DFT results

PBEsol run on LiNi2Si2 (I4/mmm), (114) surface, no spin finished: work function φ = 4.11 eV
r2SCAN run on RhSi (P63/mmc) finished: volume per atom = 14.6 Å³/atom; vs observed: RhSi (P21/c): volume 13.04 Å³/atom (diffraction)
r2SCAN run on La2GaAlN4 (Pbca) finished: magnetization M = 0.00 μB per atom
r²SCAN for the defects, against the other code's G0W0 band edges run on KTaO3 (Pm-3m) finished: p-type limit of E_F − E_V(G0W0) = 1.13 eV, n-type pinning energy below the G0W0 conduction band minimum = -1.14 eV